Calculated properties

HfSnSeSTe2, freestanding sheet by PBEsol (remark: doubtful: differences from other cells or methods may come from unequal k-meshes, smearings or other settings) -> mean in-plane Young's modulus of the sheet 44.16 N/m
ZrPt2NiSi4 [Pm], uniaxial strain ε = +1.2% along [001] by PET-OMat-S (machine-learned potential) -> energy relative to the unstrained cell 0.640 meV/atom, uniaxial stress, positive in tension 1.062 GPa
Pb2In [I4/mmm] by PBE -> density of states within about 0.2 eV of the Fermi level 0.534 states/eV per atom, mean Fermi velocity 11.90 10⁵ m/s
ordered Sn0.375Si0.125Ge0.5 [Cm], (001) plane strained biaxially by +1%, remaining dimensions unchanged by PBE0 (remark: doubtful: the k-mesh, or the interpolation on it, may be too coarse) -> computed band gap 0.48 eV
ordered InP0.4As0.4Sb0.2 [R3m] by PBEsol -> density 5.328 g/cm³, mean distance to the nearest neighbour 2.607 Å, lattice constant a 4.304 Å, lattice constant c 52.90 Å, mean distance from the In site to its 4 nearest neighbours 2.641 Å
ordered W0.5Mo0.5S2 [P-6m2], under 1 GPa pressure by LDA (remark: without LO-TO splitting) -> top optical phonon 475 cm⁻¹
Ge2AsP, sheet, +1.5% biaxial strain in its plane by PBE -> energy relative to the unstrained cell 3.966 meV/atom, mean in-plane stress, positive in tension 1.226 N/m
TiHfCN [R-3m], uniaxial strain ε = +2% along [11-20] by PBE -> density of states within about 0.2 eV of the Fermi level 0.318 states/eV per atom
Rb3Bi [Fm-3m], under 2 GPa pressure by LDA -> volume 36.7 Å³ per atom
wurtzite CdO, +3% isotropic strain within the (11-20) plane by PBE -> volume 17.2 Å³ per atom [lab value: unstrained CdO (Fm-3m): volume = 12.95 Å³/atom (diffraction)]
ordered In0.5Ga0.5Sb [C222] by PBEsol -> volume 24.8 Å³ per atom
In2BAl3N6 [Cm] by PBEsol -> volume 11.2 Å³ per atom